According to r²SCAN, hexagonal Zr3Co3In3H2 [P-62m] has a density of 8.12 g/cm³, an E_compound − E_competing phases of 21 meV per atom, an atomization energy per atom of 4.30 eV/atom and a total DOS at the Fermi energy of 0.17 per eV per atom.
According to r²SCAN, PdGeF8 [C2] has a net spin moment of 0.0 μB per atom.
According to r²SCAN+U, tetragonal Ba2CuUO6 [I4/m] has a net spin moment of 0.0 μB per atom.
At the the RPA on formation and cohesion (on PBEsol's orbitals) level, rhombohedral Li8GaGe [R-3m] shows a compound formation energy from RPA total energies of -0.25 eV/atom and an E_coh (RPA) of 2.05 eV/atom.
At the r²SCAN level, rhombohedral BaMg2Cu2Sn2 [R-3m] shows a net spin moment of 0.0 μB per atom.
At the HSE06 level, Sr4Hg5O8I2 [C2/m] shows a calculated band gap of 2.5 eV.
At the r²SCAN level, trigonal NaLu2AuO4 [P-3m1] shows a density of 9.21 g/cm³, an E_compound − E_competing phases of 46 meV per atom and an atomization energy per atom of 5.80 eV/atom.
According to r²SCAN, W3BC [Cmcm] has a net spin moment of 0.0 μB per atom.
According to r²SCAN+U, Sr4Fe4O11 [C2/m] has an E_compound − E_competing phases of 23 meV per atom.
According to r²SCAN, orthorhombic Gd2Al3Ge4 [Cmce] (remark: the magnetic order is undecided) has a net spin moment of 0.0 μB per atom.
According to GGA-PBE, cubic VOsIrZn [F-43m] has a V/N of 14 Å³ per atom.
At the r²SCAN+U+rVV10 level, orthorhombic CdCrF5 [Immm] shows a V/N of 14 Å³ per atom.
According to r²SCAN+U, BaMnO2 [I-42d] has a calculated Eg^dir of 2.79 eV.
According to HSE06, K3HTeO5 [P1] has a calculated Eg^dir of 4.61 eV.
According to GGA-PBE, hexagonal SmRh2Al3 [P6/mmm] has a density of 6.87 g/cm³, an E_compound − E_competing phases of 53 meV per atom and a total DOS at the Fermi energy of 0.71 per eV per atom.
At the r²SCAN+rVV10 level, BeSiO2(OH)2 [P21] shows a V/N of 9 Å³ per atom.
At the r²SCAN level, trigonal Ni12H [P-3m1] shows a maximum local magnetic moment of 0.85 Bohr magnetons, a saturation magnetization of 0.77 T, an abs(P(EF)) of 77 % and an energy change from FM to the most stable non-FM ordering of 27 meV per magnetic atom.
Experiment gives Au2O3 (Fdd2) a density of 11.33 g/cm³. At the r²SCAN+rVV10 level, orthorhombic gold sesquioxide (Au2O3) [Fdd2] shows a density of 11.32 g/cm³, an E_compound − E_competing phases of -64 meV per atom and an atomization energy per atom of 3.41 eV/atom.
At the HSE06 level, CaHI [P4/nmm] shows a calculated band gap of 4.3 eV.
According to r²SCAN, monoclinic MoOsIr [P2_1/m] has an energy released upon reaction with solid Fe of 0.02 eV/atom and a mass of Fe taken up in step 1 relative to initial sample mass of 16.9 %.
According to HSE06, trigonal sodium hydroselenide (NaHSe) [P3_112] has a calculated Eg^dir of 3.32 eV.
According to r²SCAN, cubic Li7Pd [Fm-3m] has a density of 1.93 g/cm³, an E_compound − E_competing phases of 49 meV per atom, an atomization energy per atom of 1.98 eV/atom and a total DOS at the Fermi energy of 0.37 per eV per atom.
At the r²SCAN+rVV10 level, cubic CsK2P [Fm-3m] shows a V/N of 32 Å³ per atom.
In the lab, As2O5 (phase not stated) shows a density of 4.32 g/cm³ (amorphous powder). According to r²SCAN+U, As2O5 [I213] has a density of 2.53 g/cm³.
At the r²SCAN+rVV10 level, triclinic CuC3NH4I [P-1] shows a density of 3.30 g/cm³, an E_compound − E_competing phases of 189 meV per atom and an atomization energy per atom of 4.40 eV/atom.
As measured, VPt3 (I4/mmm) has a volume of 14.58 Å³/atom (diffraction). At the GGA-PBE level, D022 VPt3 shows a V/N of 15 Å³ per atom.
According to r²SCAN, tetragonal KAuS2 [P4/mbm] has a net spin moment of 0.0 μB per atom.
At the r²SCAN level, hexagonal Sc6FeTe2 [P-62m] shows a density of 4.86 g/cm³, an E_compound − E_competing phases of -5 meV per atom, an atomization energy per atom of 4.36 eV/atom and a total DOS at the Fermi energy of 0.84 per eV per atom.
According to r²SCAN, hexagonal KSiSb [P6_3mc] has a V/N of 31 Å³ per atom.
At the r²SCAN level, orthorhombic LiCo2O3 [Immm] shows a maximum local magnetic moment of 2.71 Bohr magnetons, a saturation magnetization of 0.00 T, an abs(P(EF)) of 0.0 % and an energy change from FM to the most stable non-FM ordering of -137 meV per magnetic atom.
At the r²SCAN level, orthorhombic YNiPb2 [Cmcm] shows a net spin moment of 0.0 μB per atom.
Experimentally, KAs (P212121) has a volume of 31.13 Å³/atom (293 K, diffraction). According to r²SCAN+rVV10, orthorhombic KAs [P2_12_12_1] has a V/N of 30 Å³ per atom.